Computed values

Crystal	Space group	System	Theory	Remark	Result	expt.
ordered Al0.4Ga0.6P	No. 119	-	PBE	-	average electron effective mass 0.31 m0	-
NiFeB2	No. 38	-0.75% [100] uniaxial strain	PET-OMat-S (machine-learned potential)	-	strain energy E_s 0.382 meV atom⁻¹; uniaxial stress (tension positive) -2.046 GPa	-
MnPbO3	No. 194	-	PET-OMat-S (machine-learned potential)	-	volume per atom 13.3 Å³/atom	-
GeTi2O6	No. 5	-	MS2	-	computed band gap 4.00 eV	-
cubic perovskite CdCsF3	-	(001)-plane biaxial strain: -2.4%, cell clamped out of plane	PBE	-	strain energy E_s 11.25 meV atom⁻¹; mean in-plane stress σ_∥ (positive = tensile) -3.616 GPa	-
ordered Sn0.2Ge0.4Si0.4	No. 160	-	rSCAN	-	computed band gap 0.00 eV	-
SnCO4	No. 12	-	PW91	doubtful: it includes the strain energy of another functional's geometry	formation enthalpy -1.10 eV/atom	-
Al2GaAs3	No. 44	at a pressure of 3 GPa	LDA	doubtful	average electron effective mass 0.31 m0	-
ZrAl2SrO6	No. 123	-	PBEsol	-	Debye temperature from elastic wave velocities 778.8 K	-
PbLa2S4	No. 122	-0.8% (110) biaxial strain	PET-OMAD-S (machine-learned potential)	-	volume per atom 23.4 Å³/atom	-
AuMn	No. 12	-1% (100) biaxial strain	PBEsol	doubtful: a label or description may not fit the structure that was computed	strain energy E_s 3.471 meV atom⁻¹; mean in-plane stress σ_∥ (positive = tensile) -3.192 GPa	-
CrAgO2	No. 12	-	SevenNet-l3i5 (machine-learned potential)	doubtful	volume per atom 12.7 Å³/atom	CrAgO2 (R-3m): volume 11.90 Å³/atom (diffraction)
Ga4Hg11P4Cl16	No. 12	uniaxially strained by +2% along [001], zero transverse strain	LDA	-	average nearest-neighbour interatomic distance 2.270 Å; d_min(Ga–first shell) 2.132 Å; first-shell Ga bond distance (max.) 2.188 Å	-
antiperovskite PdMn3N	-	-	PBEsol	not the ground state	volume per atom 11.5 Å³/atom	volume 12.60 Å³/atom (diffraction)
ThOSe	P4/nmm	-	SevenNet-l3i5 (machine-learned potential)	-	single-crystal elastic constant C44 44.93 GPa; Poisson's ratio (Voigt–Reuss–Hill average) 0.317; isotropic aggregate V_P 4.343 km s⁻¹; transverse sound velocity v_t of the polycrystalline aggregate 2.246 km s⁻¹; Debye temperature from elastic wave velocities 278.9 K	Debye temperature 368 K (PbFCl type, calorimetric, extrapolated to 0 K)
cubic perovskite SnCsBr3	-	+0.8% (001) biaxial strain	CHGNet 0.3.0 (machine-learned potential)	-	volume per atom 41.8 Å³/atom	-
cooperite (PtS)	-	(100)-plane biaxial strain: +1.5%, cell clamped out of plane	PBEsol	-	average nearest-neighbour interatomic distance 2.329 Å; d_min(Pt–first shell) 2.327 Å; first-shell Pt bond distance (max.) 2.335 Å	-
Pt6Si5	P21/m	-2% uniaxial strain along [010]	r2SCAN	-	first-shell Pt bond distance (max.) 3.017 Å; mean lateral strain ε_lat 0.680 %	-
Al3ScLa2O9	No. 164	-	PBE	-	average electron effective mass 0.88 m0	-
ordered Hf0.25Zr0.75O2	No. 166	-	PBEsol	-	volume per atom 10.8 Å³/atom	-
ordered NbAs0.5P0.5	No. 7	-2.25% (001) biaxial strain	PBE	-	first-shell As bond distance (max.) 2.592 Å; out-of-plane strain normal to (001) 2.325 %	-
Ga2NAs	No. 156	-	SCAN	-	DOS within ~0.2 eV of E_F 0.132 states/eV per atom	-
Al2CoTi	No. 225	keeping the FeCoAl2 lattice	PBE	-	net spin moment 0.32 μ_B/atom	-
AgO	P42/mmc	-	PBEsol	-	lattice parameter along the a axis 3.227 Å; c-axis lattice parameter 5.477 Å; mass density 7.214 g/cm3; average nearest-neighbour interatomic distance 2.116 Å; d_min(Ag–first shell) 2.116 Å; first-shell Ag bond distance (max.) 2.116 Å	AgO (P21/c): density 7.483 g/cm³ (298 K)